{"formula": "3C-SiC", "sg": "No. 216", "case": "+1% uniaxial strain along [001]", "xc": "GW (G0W0@PBE)", "calculated Eg^dir [eV]": 5.597, "experiment": "unstrained SiC (3C, F-43m): smallest direct gap 6.0 eV (298 K)"}
{"formula": "rock-salt BaS", "xc": "GW (G0W0@PBE)", "calculated Eg^dir [eV]": 3.530, "experiment": "smallest direct gap 3.94 eV (NaCl type, single crystal, 2 K, direct gap at X point)"}
{"formula": "ZnTe", "sg": "No. 216", "case": "at 0.5 GPa", "xc": "PBE+U", "calculated Eg^dir [eV]": 1.379, "experiment": "ZnTe (cubic, F-43m) at ambient pressure: band gap 2.26 eV (300 K)"}
{"formula": "zinc-blende AlP", "sg": "F-43m", "case": "+2% uniaxial strain along [001], other dimensions held", "xc": "GLLB-SC", "calculated Eg^dir [eV]": 4.536, "experiment": "unstrained AlP (zincblende, F-43m): smallest direct gap 3.62 eV (298 K)"}
{"formula": "Cu2SiO3", "sg": "No. 36", "xc": "r2SCAN", "calculated Eg^dir [eV]": 1.846}
{"formula": "Al2PSb", "sg": "P-4m2", "xc": "PBE0@PBE", "calculated Eg^dir [eV]": 1.874}
{"formula": "zinc-blende BN", "case": "-1% biaxial strain in the (111) plane", "xc": "GLLB-SC", "calculated Eg^dir [eV]": 11.20, "experiment": "BN (hexagonal (h-BN), P63/mmc): smallest direct gap 6.45 eV (film, doped, 300 K, photocurrent excitation spectroscopy)"}
{"formula": "CaMg2As2", "sg": "No. 164", "case": "at 4 GPa", "xc": "GW (G0W0@PBE)", "calculated Eg^dir [eV]": 2.794}
{"formula": "Mg2ZnO3", "sg": "No. 139", "case": "+0.75% biaxial strain in the (001) plane", "xc": "HSE06@PBE", "calculated Eg^dir [eV]": 5.013}
{"formula": "Si-I", "case": "at 4.5 GPa", "xc": "r2SCAN", "calculated Eg^dir [eV]": 2.738, "experiment": "Si (diamond, Fd-3m) at ambient pressure: smallest direct gap 3.35 eV (0 K, at zone centre)"}
{"formula": "α-B", "sg": "No. 166", "case": "at 2.5 GPa", "xc": "PBE+D3", "calculated Eg^dir [eV]": 1.723, "experiment": "B (amorphous): smallest direct gap 2.08 eV (298 K, onset of direct absorption, tentative assignment, 0.37 um film, optical absorption)"}
{"formula": "β-cristobalite SiO2", "sg": "No. 122", "xc": "r2SCAN", "calculated Eg^dir [eV]": 6.367, "experiment": "SiO2 (P42/mnm): optical gap 8.75 eV (single crystal, 290 K, optical absorption threshold)"}
{"formula": "GaBAs2", "sg": "No. 115", "case": "+2% biaxial strain in the (001) plane, other dimensions held", "xc": "PBE", "calculated Eg^dir [eV]": 0.495}
{"formula": "CaF2", "sg": "Fm-3m", "xc": "GW (G0W0@PBE)", "calculated Eg^dir [eV]": 11.00, "experiment": "smallest direct gap 12.1 eV (far-UV reflectance)"}
{"formula": "wurtzite BP", "case": "+3% uniaxial strain along [0001]", "xc": "HSE06@PBE", "calculated Eg^dir [eV]": 3.443, "experiment": "BP (F-43m): smallest direct gap 4.25 eV (film, photo- and electroreflectance)"}
{"formula": "O3-NaScO2", "case": "at 4 GPa", "xc": "mBJ", "calculated Eg^dir [eV]": 6.157}